Computed values

formula	symmetry	case	theory	remark	result	experiment
Au2CuSn3	P-3m1	+1.5% uniaxial strain along [0001]	r2SCAN meta-GGA	-	electronic DOS in a window of about ±0.4 eV centered on the Fermi energy 0.335 states/eV per atom; energy difference ΔE with respect to the unstrained lattice 1.940 meV/atom; tension-positive uniaxial stress 1.862 GPa	-
Ba2TiSnO6	P4/mmm, No. 123	-	DFT-LDA	-	calculated minimum direct band gap 2.011 eV	-
Ti2FeSeS2	C2	-	DFT (PBE)	-	net spin moment 0.00 μ_B/atom	-
melilite-type Sr2MgSi2O7	-	in the Sr2MgGe2O7 lattice	PBE+D3(BJ)	-	calculated electronic band gap 4.28 eV	unstrained Sr2MgSi2O7 (P-421m): optical gap 7.29 eV (powder, 10 K, host exciton peak in synchrotron VUV excitation spectrum)
InAlPAs	Pmm2, No. 25	+1% [001] uniaxial strain	DFT (PBEsol)	-	length of lattice vector a 4.053 Å; cell parameter along the b axis 4.080 Å; unit-cell edge length c 5.830 Å; density 4.266 g cm⁻³; mean NN distance 2.454 Å; minimum first-shell distance around As 2.463 Å	-
KLaSn2O6	P4/mmm, No. 123	+1% [001] uniaxial strain	CHGNet 0.3.0+D3(BJ) (machine-learned potential)	-	volume 13.7 Å3/atom	-
InBPSb	R3m, No. 160	at p = 3 GPa	r2SCAN meta-GGA	-	C33 212.5 GPa; C44 39.46 GPa; Poisson's ratio (Hill) 0.264; polycrystalline P-wave velocity 5.375 km s⁻¹; speed of sound (shear waves, polycrystal) 3.045 km s⁻¹; elastic Debye temperature θD 364.6 K	-
Hf2GeSiO8	Pm, No. 6	-	MACE-MPA-0 (machine-learned potential)	-	Hill-averaged shear modulus GH 109.9 GPa; Young's modulus (Voigt–Reuss–Hill average) 280.8 GPa; Poisson's ratio (Hill) 0.277; polycrystalline P-wave velocity 6.864 km s⁻¹; speed of sound (shear waves, polycrystal) 3.811 km s⁻¹; elastic Debye temperature θD 573.4 K	-
WMoSe4	-	nanosheet, +2% in-plane biaxial strain	r2SCAN meta-GGA	-	frequency of the lowest Γ-point optical mode (negative values denote imaginary frequencies) 99.51 cm-1	-
Ag2InTaO5	P4mm, No. 99	at p = 15 GPa	DFT (PBE)	-	electronic DOS in a window of about ±0.2 eV centered on the Fermi energy 0.076 states/eV per atom	-
HfTiSi2O8	Pmmm, No. 47	ε_biax = -1.5% in the (010) plane	r2SCAN meta-GGA	-	length of lattice vector a 2.844 Å; cell parameter along the b axis 6.347 Å; unit-cell edge length c 6.307 Å; density 5.989 g cm⁻³; mean NN distance 1.834 Å; minimum first-shell distance around Ti 1.856 Å	-
Co4GeSi	P-6m2, No. 187	at p = 2.5 GPa	DFT-LDA	-	electronic DOS in a window of about ±0.2 eV centered on the Fermi energy 1.002 states/eV per atom	-
hcp Ru	-	+2.25% biaxial strain parallel to (0001), zero out-of-plane strain	DFT (PBEsol)	-	frequency of the lowest Γ-point optical mode (negative values denote imaginary frequencies) 188.0 cm-1	-
GeSi5N8	Pm, No. 6	ε_biax = -2.25% in the (100) plane	HSE06@PBE	-	calculated minimum direct band gap 6.134 eV	-
Pt2ZnSn	F-43m, No. 216	-	DFT (PBE)	-	volume 17.0 Å3/atom	-
Hf2SnGeO8	Cmmm, No. 65	+1.5% biaxial strain parallel to (010), zero out-of-plane strain	PBE0@PBE	-	calculated electronic band gap 4.26 eV	-
TaNbCN	Pmm2, No. 25	-	SCAN	-	volume 11.2 Å3/atom	-
BaCaNb2O6	P4/mmm, No. 123	-	DFT (PBEsol)	-	electronic DOS in a window of about ±0.2 eV centered on the Fermi energy 0.235 states/eV per atom	-
TiW2	Fmmm, No. 69	-	LDA (VWN)	-	electronic DOS in a window of about ±0.2 eV centered on the Fermi energy 0.987 states/eV per atom; average electron speed at the Fermi level 4.642 10⁵ m/s	-
KAu3S2	C2/m	-	DFT (PBE)	-	minimum first-shell distance around K 3.249 Å; longest K–neighbour distance in the first coordination sphere 3.575 Å	-
Ga3Nb3N8	Pm, No. 6	ε_biax = -2% in the (100) plane	PET-MAD-S 1.6 (machine-learned potential)	-	volume 13.6 Å3/atom	-
Sb2SeTe2	-	nanosheet, +1.2% in-plane biaxial strain	r2SCAN meta-GGA	-	calculated minimum direct band gap 1.014 eV	-
RbCl3	I4/mmm	-	PET-MAD-S 1.6 (machine-learned potential)	doubtful: it relaxed to a cell whose proportions differ from the given one's by over 8%	volume 29.4 Å3/atom	-
Sr2HfMnO6	P4/mmm, No. 123	ε_biax = -1.2% in the (001) plane	DFT (PBEsol)	not the ground state	length of lattice vector a 3.940 Å; unit-cell edge length c 7.840 Å; density 6.884 g cm⁻³; mean NN distance 2.076 Å; minimum first-shell distance around Hf 1.970 Å; longest Hf–neighbour distance in the first coordination sphere 2.075 Å	-
CoAl2O4	Fd-3m	on the lattice of CoNi2O4	DFT (PBEsol)	-	calculated electronic band gap 0.72 eV	CoAl2O4 (Fd-3m): band gap 3.9 eV (powder, nanostructure, diffuse reflectance)
SnSi5C6	R3	-2.25% uniaxial strain along [1-100]	DFT (PBE)	-	mean lateral strain ε_lat 0.345 %	-
InLiO	P4/mmm, No. 123	-	DFT (PBEsol)	-	density 5.767 g cm⁻³; mean NN distance 2.149 Å; length of lattice vector a 2.983 Å; unit-cell edge length c 4.459 Å; average Li-site bond length (2 nearest neighbors) 2.109 Å	-
YFe3GaBi	P-6m2, No. 187	-	r2SCAN meta-GGA	not the ground state	electronic DOS in a window of about ±0.2 eV centered on the Fermi energy 0.455 states/eV per atom; spin polarization near the Fermi level 10.76 %; largest single-site spin moment (m_max) 2.623 Bohr magnetons	-
TiO2	P42/nmc	on the lattice of HfO2	DFT (PBE)	-	mean NN distance 1.960 Å; average Ti-site bond length (4 nearest neighbors) 1.960 Å	-
TiTaO4	I-4m2, No. 119	+2% [100] uniaxial strain	DFT (PBE)	-	net spin moment 0.13 μ_B/atom	-
Hf3SiO8	Cmmm, No. 65	-	DFT (PBEsol)	doubtful	volume 11.1 Å3/atom	-
Cd2SeTe	P-6m2, No. 187	at p = 3 GPa	DFT (PBEsol)	-	volume 23.8 Å3/atom	-